First-principles data

We ran r2SCAN+rVV10 on ZrOSe (P213) and found that its B_0 is 137 GPa. When SnCa₂S₄ (#2) is calculated with r2SCAN+rVV10, the B_0 is 50 GPa. We ran r2SCAN+U on CoO (Fm-3m) and found that its B_0 is 193 GPa. Experiment gives CoO (rock salt, Fm-3m) a bulk modulus of 177.68 GPa (single crystal, 303 K, isothermal, Hill average, ultrasonic pulse). We ran DFT (r2SCAN) on Mg₃SeS₂ (#9) and found that its B_0 is 56 GPa. We ran r2SCAN+rVV10 on NbVS4 (Pmmn) and found that its B_0 is 47 GPa. We ran r2SCAN+U on CoNiCs₂O₄ (#2) and found that its B_0 is 65 GPa. We ran r2SCAN+rVV10 on AlCdCaAsS₂ (#160) and found that its B_0 is 64 GPa. When MnLaAsTe (#59) is calculated with r2SCAN+rVV10, the B_0 is 59 GPa. We ran DFT (r2SCAN) on HfMgO₃ (#148) and found that its B_0 is 161 GPa. When Mn₆Ta₃Ti₃Ge₅Si (#6) is calculated with DFT (r2SCAN), the B_0 is 144 GPa. When Mn₃Ni₂O₈ (#12) is calculated with DFT (r2SCAN), the B_0 is 161 GPa. We ran DFT (r2SCAN) on D024 HfPt3 (P63/mmc) and found that its B_0 is 251 GPa. When NaCo2F6 (P312) is calculated with r2SCAN+U, the B_0 is 47 GPa. When HgNa₂O₂ (#139) is calculated with DFT (r2SCAN), the B_0 is 51 GPa. We ran r2SCAN+U on Mn₇Li₅O₁₆ (#58) and found that its B_0 is 124 GPa. We ran DFT (r2SCAN) on Al₂Ru₃MnZr₆O₂ (#99) and found that its B_0 is 161 GPa. When antifluorite Li₂O is calculated with DFT (r2SCAN), the B_0 is 87 GPa. Experimentally, Li2O (Fm-3m) has a bulk modulus of 82 GPa (300 K, from elastic constants by inelastic neutron scattering). When K3OsNb2O6(BO3)2 (Amm2) is calculated with DFT (r2SCAN), the B_0 is 161 GPa. We ran r2SCAN+U on V₂MnMg₇O₁₀ (#12) and found that its B_0 is 169 GPa. We ran DFT (r2SCAN) on Al₂Pt₄PdY (#139) and found that its B_0 is 181 GPa. We ran DFT (r2SCAN) on Fe₃MnB₃ (#62) and found that its B_0 is 238 GPa. We ran DFT (r2SCAN) on IrReTi₂ (#225) and found that its B_0 is 250 GPa. We ran DFT (r2SCAN) on Pd3Se4 (Fd-3m) and found that its B_0 is 96 GPa. When Mo₈Ba₈O₂₃ (#139) is calculated with DFT (r2SCAN), the B_0 is 166 GPa. We ran DFT (r2SCAN) on MoV (#227) and found that its B_0 is 235 GPa. When Zn₆VTi (#225) is calculated with DFT (r2SCAN), the B_0 is 106 GPa. When Li6Ni3Fe5CrO15 (C2/c) is calculated with r2SCAN+U, the B_0 is 159 GPa. We ran r2SCAN+U on V₂AlO₄ (#74) and found that its B_0 is 167 GPa. When ZnCr₂O₁₀P₂ (#14) is calculated with r2SCAN+U, the B_0 is 112 GPa. When CoNi (P-6m2) is calculated with DFT (PBEsol), the B_0 is 238 GPa. We ran r2SCAN+U on CoZnO₂ (#156) and found that its B_0 is 147 GPa. We ran DFT (r2SCAN) on BiY₂Cl (#194) and found that its B_0 is 55 GPa.